P, two-dimensional (2D) nanosheet, strained +0.8% along both in-plane axes | revPBE | lowest optical phonon at the zone centre (negative if imaginary): 148.2 cm⁻¹
NiAs-type NiBi (P63/mmc), +2% uniaxial strain along [0001] | DFT-r2SCAN | lowest optical phonon at the zone centre (negative if imaginary): 92.51 cm⁻¹
ordered Ge0.375Si0.625 (Pmm2), (001) biaxial strain, ε_∥ = +3%, ε_⊥ = 0 | PET-OMat-S (machine-learned potential) | lowest optical phonon at the zone centre (negative if imaginary): 84.97 cm⁻¹
Ga4AlP5 (Cm) | GFN1-xTB (tight binding) | lowest optical phonon at the zone centre (negative if imaginary): 82.30 cm⁻¹
BGa2Ni3Ti3 (Amm2) | SevenNet-l3i5 (machine-learned potential) (remark: doubtful: it relaxed to a cell whose proportions differ from the given one's by over 8%) | lowest optical phonon at the zone centre (negative if imaginary): 83.10 cm⁻¹
tetragonal O3PbTi | DFT-PBE | lowest optical phonon at the zone centre (negative if imaginary): 94.93 cm⁻¹ | mean electronic relative permittivity: 6.149 | long-wavelength refractive index (mean over directions): 2.480 | birefringence (extraordinary less ordinary index): -0.067 [measured: electronic permittivity 7 (300 K), refractive index 2.75 (tetragonal, at 589 nm)]
Pb2STe (P3m1) | DFT (LDA) | lowest optical phonon at the zone centre (negative if imaginary): 32.88 cm⁻¹
ilmenite-type MgSnO3 (R-3) | DFT-PBE | lowest optical phonon at the zone centre (negative if imaginary): 148.7 cm⁻¹ | mean electronic relative permittivity: 3.893 | long-wavelength refractive index (mean over directions): 1.973
LuYGa2O6 (Imm2) | DFT-PBEsol | lowest optical phonon at the zone centre (negative if imaginary): -89.00 cm⁻¹ | mean electronic relative permittivity: 4.626 | long-wavelength refractive index (mean over directions): 2.151
rosiaite-type O6PbSb2, +2.4% (10-10) biaxial strain | DFT-PBEsol | lowest optical phonon at the zone centre (negative if imaginary): 54.29 cm⁻¹ | mean electronic relative permittivity: 4.522 | long-wavelength refractive index (mean over directions): 2.127 [measured: unstrained O6PbSb2 (P-31m): refractive index 2.092 (at 589 nm, in the basal plane, immersion in Cargille liquids)]
O4ScTa (Cmmm) | SevenNet-l3i5 (machine-learned potential) | lowest optical phonon at the zone centre (negative if imaginary): 14.34 cm⁻¹
La2SSe2 (P-6m2), (10-10) biaxial strain, ε_∥ = +2.4%, ε_⊥ = 0 | PET-MAD-S 1.6+D3(BJ) (machine-learned potential) | lowest optical phonon at the zone centre (negative if imaginary): -58.37 cm⁻¹
Ga4TeSe2S (P3m1), -1.2% biaxial strain in the (0001) plane | PBE+D3(BJ) | lowest optical phonon at the zone centre (negative if imaginary): 19.85 cm⁻¹
Mo2ZrN3 (P-6m2) | PET-MAD-S 1.6 (machine-learned potential) | lowest optical phonon at the zone centre (negative if imaginary): 72.81 cm⁻¹
MgZnO2 (R-3m), -1.5% biaxial strain in the (0001) plane, other dimensions held | DFT-PBE | lowest optical phonon at the zone centre (negative if imaginary): 169.8 cm⁻¹
HfO6Sr2Zr (Fm-3m) | DFT-r2SCAN | lowest optical phonon at the zone centre (negative if imaginary): -174.1 cm⁻¹
wurtzite SeZn (P63mc) | DFT (LDA) | lowest optical phonon at the zone centre (negative if imaginary): 52.79 cm⁻¹
GeHf5N8 (Pm) | PET-OMAD-S+D3(BJ) (machine-learned potential) | lowest optical phonon at the zone centre (negative if imaginary): 70.36 cm⁻¹
ordered CdS0.75Se0.25 (P3m1), -1.5% (0001) biaxial strain | DFT-PBE | lowest optical phonon at the zone centre (negative if imaginary): 31.88 cm⁻¹
PdAg2Sn (Fm-3m) | DFT-PBE | lowest optical phonon at the zone centre (negative if imaginary): 91.73 cm⁻¹
Ni3Pt (Pm-3m), fixed MnNi3 cell | DFT-PBEsol | lowest optical phonon at the zone centre (negative if imaginary): 186.2 cm⁻¹
InSbSe2Te (R3m) | SevenNet-0+D3(BJ) (machine-learned potential) | lowest optical phonon at the zone centre (negative if imaginary): 28.02 cm⁻¹
spinel N4Sn3 (Fd-3m) | DFT-PBEsol | lowest optical phonon at the zone centre (negative if imaginary): 99.93 cm⁻¹
zinc-blende Si0.5Ge0.5, -0.8% (110) biaxial strain | DFT-PBE | lowest optical phonon at the zone centre (negative if imaginary): 400.3 cm⁻¹
CoRuSi6Ti (I4mm) | PET-OMat-S (machine-learned potential) | lowest optical phonon at the zone centre (negative if imaginary): 133.2 cm⁻¹
GeSi3 (R3m), +3% biaxial strain in the (0001) plane | Tersoff (force field) | lowest optical phonon at the zone centre (negative if imaginary): 136.8 cm⁻¹
MgSnTa2O8 (Amm2) | SevenNet-l3i5 (machine-learned potential) | lowest optical phonon at the zone centre (negative if imaginary): -123.3 cm⁻¹
NiSi2 (Fm-3m), +3.6% uniaxial strain along [001] | DFT-PBE | lowest optical phonon at the zone centre (negative if imaginary): 279.3 cm⁻¹
CaHf2O6Sr (Imm2) | PBE+U | lowest optical phonon at the zone centre (negative if imaginary): 34.04 cm⁻¹
ordered ZnS0.5Se0.5 (P-4m2) | PET-MAD-S 1.6 (machine-learned potential) | lowest optical phonon at the zone centre (negative if imaginary): 85.22 cm⁻¹
CoFe2Pt (Pmmm) | EAM (force field) | lowest optical phonon at the zone centre (negative if imaginary): 86.83 cm⁻¹
RhCd2 (P4/mmm), +0.8% biaxial strain in the (001) plane | DFT-PBEsol | lowest optical phonon at the zone centre (negative if imaginary): 80.64 cm⁻¹